First-principles data

Fe2B (I4/mcm) / PBEsol / mean specific surface energy of the Wulff polyhedron 3.182 J/m^2 / flatness of the crystal's equilibrium form 1.05 / elongation of the Wulff shape 1 / degree of sphericity of the equilibrium crystal habit 0.96 / formation energy ΔE_f for a 5 nm crystallite -0.145 eV per atom
mitrofanovite Pt3Te4 / HSE06 / calculated electronic band gap 0.00 eV; vs measured: band gap = 0 eV (trigonal layered mitrofanovite, metallic, no gap)
Cd31MoO16Te16 (C2) / r2SCAN (remark: the magnetic order is undecided) / net magnetization 0.02 μB per atom
YBi15O24 (Pm) / HSE06 / minimum direct CB1–CB2 splitting near the CBM (HSE06, up to 5 eV) 0.48 eV
CdI2-type vanadium diiodide (P-3m1) / r2SCAN+rVV10 / E_exf 13.8 meV/Å^2
GeBrF (Pnma) / r2SCAN+rVV10 / calculated electronic band gap 3.34 eV
KOs2O6 (P-1), (001) surface / r2SCAN+rVV10 / electron work function 4.34 eV
(100)-oriented spinel CuZr2S4 surface / r2SCAN / adsorption energy of intact NH3 (r²SCAN) -1.12 eV